Within MACE-MPA-0 (machine-learned potential), ε-Ti<sub>2</sub>N (space group P4<sub>2</sub>/mnm, #136) (-2% (110) biaxial strain) (remark: without LO-TO splitting) is found to have a highest-frequency Γ mode without LO–TO splitting of 612 cm⁻¹. Within PET-OMAD-S (machine-learned potential), Zr<sub>3</sub>BC<sub>3</sub> (space group P4/mmm, #123) (remark: without LO-TO splitting) is found to have a highest-frequency Γ mode without LO–TO splitting of 1264 cm⁻¹. CaZr2Ni2 (space group I4/mmm) (on the lattice of CaZr2Ir2) was studied in HISS (remark: without LO-TO splitting), where its highest-frequency Γ mode without LO–TO splitting equals 205 cm⁻¹. Within DFT (LDA), Sr<sub>2</sub>SeH<sub>2</sub> (space group I4/mmm, #139) (remark: without LO-TO splitting) is found to have a highest-frequency Γ mode without LO–TO splitting of 951 cm⁻¹. Ca<sub>2</sub>La<sub>2</sub>O<sub>2</sub>S<sub>3</sub> (space group C2/m, #12) was studied in DFT-PBEsol (remark: doubtful: it relaxed to a cell whose proportions differ from the given one's by over 8%; without LO-TO splitting), where its highest-frequency Γ mode without LO–TO splitting equals 535 cm⁻¹. Within vdW-DF, the Ta-Ag-Cu compound TaAgCu<sub>4</sub> (space group F-43m, #216) (remark: without LO-TO splitting) is found to have a highest-frequency Γ mode without LO–TO splitting of 362 cm⁻¹. As measured, unstrained Bi2Se2Te (rhombohedral tetradymite-type, R-3m) has a highest zone-centre phonon of 159 cm⁻¹ (300 K, polarised micro-Raman). skippenite (Bi2Se2Te) (space group R-3m) (+1.5% biaxial strain in the (0001) plane, other dimensions held) was studied in rVV10 (remark: without LO-TO splitting), where its highest-frequency Γ mode without LO–TO splitting equals 152 cm⁻¹. Within DFT-PBEsol, Heusler TiNi<sub>2</sub>In (remark: without LO-TO splitting) is found to have a highest-frequency Γ mode without LO–TO splitting of 223 cm⁻¹. barium indium nitride (BaInN) (space group P4/nmm, #129) was studied in DFT-HSE06 (remark: without LO-TO splitting), where its highest-frequency Γ mode without LO–TO splitting equals 595 cm⁻¹. the Ba-Cu-Sn compound BaCu<sub>2</sub>Sn (space group R-3m, #166) was studied in DFT-PBEsol (remark: without LO-TO splitting), where its highest-frequency Γ mode without LO–TO splitting equals 201 cm⁻¹. Au<sub>3</sub>AsS<sub>4</sub> (space group Pmn2<sub>1</sub>, #31) was studied in DFT-PBEsol (remark: without LO-TO splitting), where its highest-frequency Γ mode without LO–TO splitting equals 377 cm⁻¹. Within MACE-MPA-0+D3(BJ) (machine-learned potential), YHOSe (space group P2<sub>1</sub>/m, #11) (-1.5% (001) biaxial strain) (remark: without LO-TO splitting) is found to have a highest-frequency Γ mode without LO–TO splitting of 3345 cm⁻¹. Within DFT-PBEsol, Mg5ZnO6 (space group R32) (+1% biaxial strain in the (0001) plane) (remark: without LO-TO splitting) is found to have a highest-frequency Γ mode without LO–TO splitting of 542 cm⁻¹. Al<sub>2</sub>B<sub>3</sub>As<sub>3</sub>Sb<sub>2</sub> (space group Imm2, #44) (at a pressure of 16 GPa) was studied in DFT-PBEsol (remark: without LO-TO splitting), where its highest-frequency Γ mode without LO–TO splitting equals 688 cm⁻¹. vanadium selenide (V<sub>3</sub>Se<sub>2</sub>) (space group I4/mmm, #139) (lattice fixed to that of Nb<sub>3</sub>Se<sub>2</sub>) was studied in rVV10 (remark: without LO-TO splitting), where its highest-frequency Γ mode without LO–TO splitting equals 344 cm⁻¹. Within DFT-PBEsol, Rb<sub>4</sub>AuI<sub>2</sub>Cl (space group P2/m, #10) (lattice fixed to that of Cs<sub>4</sub>AuI<sub>2</sub>Cl) (remark: without LO-TO splitting) is found to have a highest-frequency Γ mode without LO–TO splitting of 77 cm⁻¹. Within DFT-PBEsol, magnesium cadmium zinc selenide (Mg<sub>4</sub>CdZnSe<sub>6</sub>) (space group P2/m, #10) (remark: without LO-TO splitting) is found to have a highest-frequency Γ mode without LO–TO splitting of 317 cm⁻¹. Within DFT-PBEsol, barium aluminum oxide (Ba<sub>3</sub>AlO) (space group Pm-3m, #221) (remark: without LO-TO splitting) is found to have a highest-frequency Γ mode without LO–TO splitting of 154 cm⁻¹. MgZnP (space group C2/m) was studied in DFT-PBEsol (remark: without LO-TO splitting), where its highest-frequency Γ mode without LO–TO splitting equals 343 cm⁻¹. Within DFT-r2SCAN, Ga<sub>2</sub>CS (space group I-42d, #122) (lattice fixed to that of Al<sub>2</sub>CS) (remark: without LO-TO splitting) is found to have a highest-frequency Γ mode without LO–TO splitting of 735 cm⁻¹. Within DFT-r2SCAN, the Fe-Ir compound Fe<sub>5</sub>Ir (space group C2/m, #12) (remark: without LO-TO splitting) is found to have a highest-frequency Γ mode without LO–TO splitting of 323 cm⁻¹. the Hf-Pd-Ag-Al compound HfPdAgAl (space group F-43m, #216) (at a pressure of 20 GPa) was studied in DFT-r2SCAN (remark: without LO-TO splitting), where its highest-frequency Γ mode without LO–TO splitting equals 282 cm⁻¹. Within GFN1-xTB (tight binding), ordered InAs<sub>0.8</sub>Sb<sub>0.2</sub> (space group I-4m2, #119) (uniaxially strained by +0.8% along [001]) (remark: without LO-TO splitting) is found to have a highest-frequency Γ mode without LO–TO splitting of 234 cm⁻¹. Within rVV10, MoN<sub>2</sub>F<sub>4</sub> (space group P-1, #2) (remark: without LO-TO splitting) is found to have a highest-frequency Γ mode without LO–TO splitting of 2321 cm⁻¹.